[r2SCAN meta-GGA] Fe (Fm-3m, cubic), (111) surface, slab thickness = 3.9 Å (remark: doubtful): vacuum work function = 5.18 eV; vs expt.: Fe (Im-3m): work function 4.81 eV ((111) face)
[PET-OMat-S (machine-learned potential)] ZrRuSi2 (Pmc21, orthorhombic), (010) surface, slab thickness = 14.1 Å: γ_surf = 2.13 J m-2